Computed values

We ran PBEsol+DMFT on the (010) face of monoclinic Sc2Mn2Ga2C in #12 (4.9 Å film) and found that its calculated band gap is 0.0 eV.
When a slab model of the (11-20) surface of BaMgAu2 (about 14 Å thick (on the ordered crystal's own axes)) is calculated with HSE12, the calculated band gap is 0.0 eV.
When Ba2LaRhO6 in Fm-3m is calculated with DFT-HSE06, the calculated band gap is 0.0 eV.
When the (10-10) face of trigonal Ni6Cu3Sn2Sb in #164 (10.8 Å film) is calculated with DFT-HSE06, the calculated band gap is 0.0 eV.
We ran N12-SX on a slab model of the (11-20) surface of KBaBi (about 12 Å thick) and found that its calculated band gap is 0.2 eV.
We ran DFT-HSE06 on a freestanding sheet of rhombohedral Ge2SeTe in #160 (2 layers) (remark: doubtful: the run may have ended in a false, metastable or unconverged electronic or spin state) and found that its calculated band gap is 0.0 eV.
We ran PBEsol+DMFT on the (010) face of monoclinic LiAg3Ru2O6 in #12 (4.4 Å film) and found that its calculated band gap is 0.0 eV. Measurements on bulk LiAg3Ru2O6 (C2/m) find a band gap of 0.1 eV (powder, optical conductivity).
We ran GAM on the (0001) surface of CrPd3Cu3 in P63/m (11.0 Å film) (remark: not the ground state) and found that its calculated band gap is 0.0 eV.
We ran DFT-r2SCAN on the (101) surface of V4SiSb2 in I4/mcm (6.3 Å film) and found that its calculated band gap is 0.0 eV.
We ran r2SCAN+SOC on the (010) face of orthorhombic Ba2IrPdIn4 in #38 (11.3 Å film) and found that its calculated band gap is 0.0 eV.
We ran DFT-HSE06 on the (11-20) face of rhombohedral In4GaAsSb4 in #160 (4.5 Å film) and found that its calculated band gap is 1.7 eV.
We ran HSEsol on rhombohedral InSbGeTe4 in #160 and found that its calculated band gap is 0.4 eV.
When the (111) surface of Y6Al2C in Fm-3m (5.5 Å film) is calculated with DFT-HSE06, the calculated band gap is 0.0 eV.
When tetragonal AgSbOS in #129 is calculated with OFR2, the calculated band gap is 0.2 eV.
When the (010) face of monoclinic Y3Sc7 in #12 (9.4 Å film) is calculated with HISS, the calculated band gap is 0.0 eV.
We ran DFT-HSE06 on the (001) face of MnP-type RhSb (15.8 Å film) and found that its calculated band gap is 0.0 eV.
When rutile (TiO2) is calculated with vdW-DF-cx, the calculated band gap is 1.8 eV. Experiment gives it a band gap of 3.02 eV (rutile).
When the (100) face of tetragonal BaMgPt2Al in #119 (6.4 Å film) is calculated with r2SCAN+SOC, the calculated band gap is 0.0 eV.
When the (100) face of tetragonal ZrMoN in #129 (6.4 Å film) is calculated with SCAN+rVV10, the calculated band gap is 0.0 eV.
We ran r2SCAN+SOC on tetragonal CaZr4Zn5 in #123 and found that its calculated band gap is 0.0 eV.
When the (10-10) face of trigonal Ca2PbBr6 in #162 (6.3 Å film) is calculated with DFT-HSE06, the calculated band gap is 4.5 eV.
We ran HISS on the (11-20) surface of CaSn2Te3 in P-3m1 (11.1 Å film) and found that its calculated band gap is 0.8 eV.
We ran HISS on Mg2GeO4 in Fddd and found that its calculated band gap is 6.1 eV. Measurements on Mg2GeO4 (spinel, Fd-3m) find an optical gap of 5.1 eV (film, spectroscopic ellipsometry).
We ran HSE12+SOC on the (10-10) face of hexagonal CaCuBi in #186 (4.0 Å film) and found that its calculated band gap is 1.0 eV.
When tetragonal V3Fe in #123 is calculated with OFR2, the calculated band gap is 0.0 eV.
When the (001) face of tetragonal Sr2AlO4 in #139 (18.7 Å film) is calculated with DFT-HSE06, the calculated band gap is 0.0 eV.
When monoclinic ZnSnAsSb in #9 is calculated with DFT-PBEsol, the calculated band gap is 0.0 eV.
We ran HISS on the (11-20) face of hexagonal ZrAuGa in #187 (6.5 Å film) and found that its calculated band gap is 0.0 eV.
We ran sX-LDA on rhombohedral MgHgI2 in #166 and found that its calculated band gap is 2.7 eV.
When a slab model of the (10-10) surface of Hf6Sn2Ge (about 13 Å thick (on the ordered crystal's own axes)) is calculated with DFT-HSE06, the calculated band gap is 0.0 eV.
When triclinic HfTe3 in #2 is calculated with SG4, the calculated band gap is 0.0 eV.
We ran r2SCAN+SOC on monoclinic VAu in #11 and found that its calculated band gap is 0.0 eV.